DFT results

formula & space group & system & method & remark & calculated band-gap energy [eV] & experimental value \\
\hline
monoclinic Cu2SiS3 & Cc, #9 & - & DD-RSH-CAM with spin-orbit coupling & - & 3.0 & band gap 2.56 eV (powder) \\
strontium metagermanate (SrGeO3) & P-1, #2 & - & HSE06 hybrid DFT & - & 5.2 & SrGeO3 (cubic perovskite, Pm-3m): band gap 2.7 eV \\
KNa2AsO4 & I-42m & - & DD-r²SCANH with spin-orbit coupling & - & 8.1 & - \\
NdPtIn & P-62m, #189 & - & r2SCAN meta-GGA & 4f levels left out & 0.0 & - \\
Ag3HgI3 & C2/m & - & HSE06 hybrid DFT & - & 2.2 & - \\
Cs2LiNbSe4 & Fddd & - & r²SCAN+rVV10 & - & 2.1 & - \\
ScGeTe4 & P-1, #2 & - & HSE06+D3 & - & 0.3 & - \\
SrMg5O6 & C2/m, #12 & - & HSE06 hybrid DFT & - & 5.7 & - \\
NaPr3Ge4O13 & P-1, #2 & - & DD-r²SCANH & 4f levels left out & 6.7 & - \\
Cu2GaAlSeS3 & P1, #1 & - & HSE06 hybrid DFT & - & 2.4 & - \\
Sn2TeI2 & R-3m, #166 & - & HSE06+D3 & - & 1.1 & - \\
Sr(SCN)2 & C2/c & - & HSE06 hybrid DFT & - & 5.0 & - \\
AgCd2InSe4 & I-42m, #121 & - & DD-r²SCANH with spin-orbit coupling & - & 1.4 & - \\
Ba3Bi2O6 & I4/mmm, #139 & - & HSE06 hybrid DFT & - & 1.1 & - \\
ZrGeTe3 & Pnma, #62 & start: HSE06 & GW (G0W0@HSE06) & - & 0.4 & - \\
magnesium orthovanadate (Mg3V2O8) & Cmce, #64 & - & r²SCAN0 & - & 6.2 & optical gap 3.85 eV (fundamental absorption boundary, optical absorption) \\
ZrPd3In2 & P-3m1, #164 & - & r2SCAN meta-GGA & - & 0.0 & - \\
NaBeAs & P6_3/mmc, #194 & - & r²SCAN+rVV10 & - & 1.6 & - \\
SrCaLaBiO6 & P2_1, #4 & - & r²SCANh & - & 3.9 & - \\
Ba3GaO5 & I4/mcm, #140 & - & r2SCAN meta-GGA & - & 0.0 & - \\
Ca2Y2Al4O11 & Cm, #8 & - & DD-RSH-CAM with spin-orbit coupling & - & 7.3 & - \\
ordered MgTe0.8S0.2 & I-4m2, #119 & - & HSEsol & - & 3.0 & - \\
Cu2MgIn2S5 & C222_1, #20 & - & HSE06 hybrid DFT & - & 1.5 & - \\
Rb5AuI4 & I4/mmm, #139 & - & HSE06 hybrid DFT & - & 3.5 & - \\